{"compound": "CdZnTeSe", "space_group": "Pmm2", "method": "revPBE", "volume per atom [Å^3/atom]": 30}
{"compound": "Al2PAs", "space_group": "R3m", "method": "MACE-MPA-0 (machine-learned potential)", "volume per atom [Å^3/atom]": 22}
{"compound": "A15 Nb3Ga", "space_group": "Pm-3n", "measured": "volume 17.21 Å³/atom (diffraction)", "method": "PET-OMat-S (machine-learned potential)", "volume per atom [Å^3/atom]": 17}
{"compound": "Ga₆P₃Sb₂As", "space_group": "#5", "method": "DFT (r2SCAN)", "volume per atom [Å^3/atom]": 23}
{"compound": "GaAl₂P₃", "space_group": "#44", "method": "DFT (PBE)", "volume per atom [Å^3/atom]": 21}
{"compound": "SnSiO₄", "space_group": "#31", "method": "MACE-MPA-0+D3(BJ) (machine-learned potential)", "volume per atom [Å^3/atom]": 10}
{"compound": "GePb₂", "space_group": "#119", "method": "DFT (PBE)", "volume per atom [Å^3/atom]": 37}
{"compound": "gamma-CuI", "space_group": "F-43m", "measured": "volume 29.08 Å³/atom (diffraction)", "method": "DFT (PBE)", "volume per atom [Å^3/atom]": 29}
{"compound": "SnBiSbTe₄", "space_group": "#3", "method": "DFT (PBE)", "volume per atom [Å^3/atom]": 36}
{"compound": "orthorhombic RuB₂", "measured": "volume 8.97 Å³/atom (diffraction)", "method": "PET-MAD-S 1.6 (machine-learned potential)", "volume per atom [Å^3/atom]": 9}
{"compound": "Si₅Ge₃", "space_group": "#215", "method": "PET-OMAD-S (machine-learned potential)", "volume per atom [Å^3/atom]": 21}
{"compound": "Cu₃Ni", "space_group": "#221", "method": "DFT (PBEsol)", "volume per atom [Å^3/atom]": 11}
{"compound": "GeSb₂Te₄", "space_group": "#160", "method": "rev-vdW-DF2", "volume per atom [Å^3/atom]": 32}
{"compound": "Be₂SeS", "space_group": "#115", "method": "PET-OMat-S (machine-learned potential)", "volume per atom [Å^3/atom]": 16}
{"compound": "Nb₂Ti₂CN₃", "space_group": "#139", "method": "DFT (PBEsol)", "volume per atom [Å^3/atom]": 10}
{"compound": "Mg3CdMnZnO6", "space_group": "Cm", "method": "DFT (PBEsol)", "volume per atom [Å^3/atom]": 13}